rhombohedral CuSrBaO2Br in #160, superlattice with 1/1 periodicity
functional: MACE-MPA-0+D3(BJ) (machine-learned potential)
Debye temperature (elastic): 210.9 K

trigonal SnGeS2Se2 in #156, superlattice with 1/1 periodicity
functional: PBEsol+D3(BJ)
formation energy: -0.36 eV/atom

hexagonal MoNbSe2S2 in #187, superlattice with 2/2 periodicity
functional: TPSS
remark: doubtful
DOS within ~0.4 eV of EF: 0.416 states/eV per atom

orthorhombic NbZrCN in #25, superlattice with 2/2 periodicity
functional: PET-OMat-S (machine-learned potential)
K0: 247 GPa

InS (indium monosulfide), 2D slab, parallel-stacked bilayer, S on top of S
functional: PBEsol+D3(BJ)
theoretical min. direct gap: 1.496 eV

orthorhombic CdMgGe2As4 in #17, superlattice with 2/2 periodicity
functional: PBE+D3(BJ)
formation energy: -0.12 eV/atom

cubic strontium titanate in #221
functional: PBE
conduction-band effective mass: 0.58 m_e
observed: electron mass = 1.8 mₑ (roughly, a density-of-states mass, at light doping, below 9 K, from the electronic specific heat, on Nb-doped single crystals)

orthorhombic InAlCa in #74, superlattice with 1/1 periodicity
functional: PBEsol
formation energy: -0.35 eV/atom

wurtzite gallium nitride
functional: LDA (VWN)
theoretical Eg: 1.94 eV
observed: band gap = 3.39 eV (bulk)

BeSiCS, 2D slab, 2L, θ = 180°, S atop S
functional: PBEsol+D3(BJ)
remark: doubtful
work function Φ: 4.62 eV

SrEuSi4 in I-4m2
functional: PBEsol
average volume per atom: 20.9 Å3/atom

HfSeTe in C2/m
functional: AM05
DOS within ~0.4 eV of EF: 0.199 states/eV per atom

tetragonal InAgAuCu in #123, superlattice with 2/2 periodicity
functional: WC
formation energy: -0.04 eV/atom

CdCl2 (cadmium chloride), 2D slab, bilayer, one layer rotated by 180°, Cl directly above Cd
functional: r2SCAN
theoretical Eg: 4.44 eV

HfZrSe2Te2 in Pm
functional: PBEsol
remark: doubtful: it includes the strain energy of another functional's geometry
formation energy: -1.09 eV/atom

PtSeTe, 2D slab, parallel-stacked bilayer, Te on top of Te
functional: PBE
DOS within ~0.2 eV of EF: 0.205 states/eV per atom

tetragonal SnHfPbBaO6 in #123, superlattice with 2/2 periodicity
functional: SevenNet-0 (machine-learned potential)
K0: 153 GPa

hexagonal LaBaSi4 in #191
functional: AM05
theoretical Eg: 0.00 eV

orthorhombic NiPtGe2 in #26
functional: PBE
DOS within ~0.4 eV of EF: 0.321 states/eV per atom

InSe (indium monoselenide), 2D slab
functional: PBE+D3
E_vac − E_VBM: 5.97 eV

tetragonal TiZrN2 in #123, superlattice with 1/1 periodicity
functional: vdW-DF-cx
DOS within ~0.4 eV of EF: 0.425 states/eV per atom

trigonal AlCuNi in #156
functional: RPBE
remark: doubtful: it includes the strain energy of another functional's geometry
formation energy: -0.13 eV/atom

tetragonal SnSe2 (tin diselenide) in #122
functional: PBEsol
average volume per atom: 30.1 Å3/atom
observed: SnSe2 (P-3m1): volume = 25.64 Å³/atom (diffraction)

InGaSTe, sheet, two layers, turned 180°, S over Te
functional: LDA
remark: doubtful
E_vac − E_VBM: 4.89 eV

tetragonal HfTiO4 (hafnium titanate) in #119, superlattice with 1/1 periodicity
functional: LDA
relative permittivity εr (electronic contribution, averaged over directions): 5.430

rhombohedral Al2YLaO6 in #148, superlattice with 2/2 periodicity
functional: SevenNet-0 (machine-learned potential)
formation energy: -3.32 eV/atom

orthorhombic NbTaAsP in #25, superlattice with 1/1 periodicity
functional: r2SCAN
theoretical Eg: 0.00 eV

orthorhombic CdMg2AsP in #25, superlattice with 1/1 periodicity
functional: MACE-MPA-0 (machine-learned potential)
formation energy: -0.36 eV/atom

cubic WMnSrBaO6 in #216, superlattice with 1/1 periodicity
functional: PBEsol
maximum spin magnetic moment on a single atom: 4.224 Bohr magnetons

BiSbSeTe2, sheet, two layers, turned 180°, Te over Se
functional: PBE+D3(BJ)
interlayer binding energy of the bilayer: 0.414 J/m^2

HgGeSe2, sheet, two layers, parallel, Se over Se
functional: PBEsol
remark: doubtful
E_vac − E_VBM: 5.52 eV

BiScSe2Te, 2D slab, bilayer, one layer rotated by 180°, Te directly above Bi
functional: PET-OMAD-S+D3(BJ) (machine-learned potential)
interlayer binding energy of the bilayer: 0.679 J/m^2